According to HISS, a thin film exposing the (0001) face of Sc$_2$Ni$_6$Si (roughly 11 angstroms thick, using the ordered phase's crystallographic axes) has a calculated band gap of 0.00 eV.
According to vdW-DF-cx, CoPt2 (space group I4/mmm) has a D(E) averaged from about 0.2 eV below to about 0.2 eV above E$_F$ of 0.935 states/eV per atom, a Fermi velocity averaged over the Fermi surface of 4.348 10⁵ m/s, a spin polarization P close to the Fermi level of -49.68 % and a largest atomic spin magnetic moment of 1.945 μ_B.
According to rVV10, V$_{Hf}$ (q = 0) in HfZrSbAs (space group P$\bar{6}$m2) (32-atom host supercell, chemical potentials taken from the elemental phases) (remark: doubtful: it includes the strain energy of another functional's geometry) has an E$_{form}$ of 1.56 eV.
At the DFT-r2SCAN level, Ca$_8$Cu$_3$Ni (space group Pm) shows a mean separation ⟨d⟩ between nickel and its 2 closest neighbors of 2.426 angstrom and a mean separation ⟨d⟩ between copper and its 2 closest neighbors of 2.450 angstrom.
At the MS2 level, a (010) slab of ordered AlAs$_{0.6}$Sb$_{0.4}$ (space group Cm) (6.2 Å thick film) shows an electron affinity of 4.97 eV.
At the HSE06+D3 level, a sheet of ZrSn2S6 (space group P-31m) (1 layer) shows an ionization potential (IP) of 7.55 eV.
According to DFT (LDA), a (100) slab of TlCuF$_3$ (space group I4/mcm) (11.9 Å thick film) (remark: doubtful: it includes the strain energy of another functional's geometry) has a surface energy per unit area of 0.44 J/m^2.
In experiments on CsPb2Cl5 (I4/mcm), the volume is 30.19 Å³/atom (223 K, diffraction). At the DFT-r2SCAN level, CsPb$_2$Cl$_5$ (space group Immm) shows a volume per atom of 31.3 Å3/atom.
At the DFT-HSE06 level, the (110) surface of V3GaC (space group Cmcm) (5.7 Å film) shows an E$_{vac}$ − E$_F$ of 3.51 eV.
At the DFT-PBEsol level, Ba$_4$AuPTeS (space group Pm) (remark: doubtful: the gap is so narrow that the bands may be inverted) shows a hole eff. mass (directional harmonic avg.) of 0.497 mₑ.
When SrHfO3 (cubic perovskite, Pm-3m) is measured, the band gap is 6.1 eV. At the vdW-DF-C09 level, tetragonal SrHfO3 (space group I4/mcm) shows a calculated largest gap near E$_F$ of 4.079 eV and a calculated highest occupied to lowest unoccupied eigenvalue gap of 4.079 eV.
According to DFT-PBEsol, V$_{Cs}$ (q = 0) (6-fold site) in Cs$_4$Fe$_2$O$_5$ (space group C2/c) (44-site supercell) (remark: not the ground state) has a net spin magnetic moment per cell of 39 μ_B and a largest atomic spin magnetic moment of 3.474 μ_B.
At the DFT-r2SCAN level, a thin film exposing the (001) face of ordered Mg$_{0.2}$Cd$_{0.8}$O (~9 Å thick, outermost Cd replaced by Zn) shows an electron affinity of 4.75 eV.
At the MACE-MPA-0 (machine-learned potential) level, Ni$_2$PdSn$_4$ (space group P1) shows a ΔE$_f$ of -0.31 eV/atom.
At the PET-OMAD-S (machine-learned potential) level, Ag$_2$Zn$_8$Ga (space group C2/m) shows a ΔE$_f$ of -0.02 eV/atom.
At the DFT-r2SCAN level, a (100) slab of Pt$_2$CuIn (space group I4/mmm) (6.0 Å thick film) shows an E$_{vac}$ − E$_F$ of 4.77 eV.
According to DFT-PBEsol, Cr$_{16}$Si$_2$Al$_9$ (space group Imm2) (intermediate pair configuration) has a D(E) averaged from about 0.4 eV below to about 0.4 eV above E$_F$ of 0.783 states/eV per atom and a defect pairing energy (negative when pairing is favourable) of -0.176 eV.
At the BEEF-vdW level, V$_{Cu}$ (q = 0) in Sr$_2$NiCuAs$_2$ (space group P$\bar{6}$m2) (24-site supercell) (remark: doubtful) shows a D(E) averaged from about 0.4 eV below to about 0.4 eV above E$_F$ of 0.570 states/eV per atom.
According to DFT-HSE06, Sb$_{As}$ (6-fold site) in BaAs$_2$O$_6$ (space group C2/c) (site fraction 1/8) has a calculated largest gap near E$_F$ of 5.029 eV and a calculated highest occupied to lowest unoccupied eigenvalue gap of 5.029 eV.
At the DFT-r2SCAN level, Cd$_2$Hg$_2$STe$_3$ (space group R3m) shows an a of 4.538 angstrom and a c lattice constant of 44.27 angstrom.
At the DFT-PBEsol level, a thin film exposing the (11$\bar{2}$0) face of CuFeSb (~8 Å thick, outermost Cu replaced by Au) shows a magnetic moment per atom of 0.76 μ_B/atom.
At the DFT-r2SCAN level, TiAg$_2$Al (space group P4/mmm) shows a volume per atom of 16.6 Å3/atom.
According to MGGAC, Li$_{Cd}$ in Cd$_2$GeAs$_4$ (space group Pnma) (site fraction 1/8) (remark: doubtful) has a calculated highest occupied to lowest unoccupied eigenvalue gap of 0.000 eV.
At the DFT-HSE06 level, Pd$_7$In (space group Fm$\bar{3}$m) shows a D(E) averaged from about 0.4 eV below to about 0.4 eV above E$_F$ of 0.911 states/eV per atom.
At the DFT-PBEsol level, Cs2VF2Br4 (space group I4/mmm) shows a ΔE$_f$ of -1.96 eV/atom.
According to HSE12s+SOC, a freestanding sheet of Hf$_2$ZrS$_4$Te$_2$ (space group C2/m) (layer count 2) has a calculated minimum direct band gap of 0.665 eV.
At the DFT-PBEsol level, Ba$_2$CdP$_2$ (space group Cmc2$_1$) shows a volume per atom of 29.6 Å3/atom.
At the PBEsol+DMFT level, Cr$_{Sn}$ in Sr2PbO4-type cadmium stannate (site fraction 1/4) shows a largest paramagnetic-state d-shell local moment at long times of 2.035 μ_B and a maximum instantaneous local moment of a d shell of 2.354 μ_B.
At the DFT-PBEsol level, AlMg2SbO6 (space group R3) shows a θ$_D$ from the mean sound velocity of 722.7 K.
At the DFT-PBEsol level, SrO3 (space group Aea2) shows a lowest q = 0 optical phonon frequency ν$_{opt}$ (minus sign if imaginary) of 58.22 cm^-1.
According to N12-SX, Pb substituting for Sn in Ba3Sn2O7 (space group I4/mmm) (1 in 4) has a calculated largest gap near E$_F$ of 2.772 eV and a calculated highest occupied to lowest unoccupied eigenvalue gap of 2.772 eV.
At the WC level, NbPd$_2$Al$_3$ (space group P4/mmm) (remark: doubtful: it includes the strain energy of another functional's geometry) shows a ΔE$_f$ of -0.69 eV/atom.